Calculated properties

orthorhombic BaCuInSn₂ [Imm2] | r2SCAN+SOC | volume: 26.6 Å³ per atom
tetragonal Nb₅In [P4/mmm], (001) in-plane biaxial strain of +2.4% | PET-OMat-S (machine-learned potential) | volume: 19.4 Å³ per atom
BaPdZn2Sn [Imm2], at 2 GPa | hybrid DFT (HSE06) | volume: 23.0 Å³ per atom
Pd3Sn [Pmmn] | PET-MAD-S 1.6 (machine-learned potential) | volume: 16.1 Å³ per atom [experiment: Pd3Sn (Pm-3m): volume = 15.71 Å³/atom (diffraction)]
tetragonal MgZnO₂ [P4̄m2] | DFT (PBEsol) | volume: 11.8 Å³ per atom
triclinic Na₂YAgIBr₅ [P1] | hybrid DFT (HSE06) | volume: 33.8 Å³ per atom
tetragonal germanium disulfide [P4₂/nmc] | DFT (LDA) | volume: 20.7 Å³ per atom [experiment: GeS2 (I-42d): volume = 22.88 Å³/atom (diffraction)]
trigonal TiPtS₃Se [P3m1], (0001) in-plane biaxial strain of -0.8% | DFT (LDA) | volume: 18.1 Å³ per atom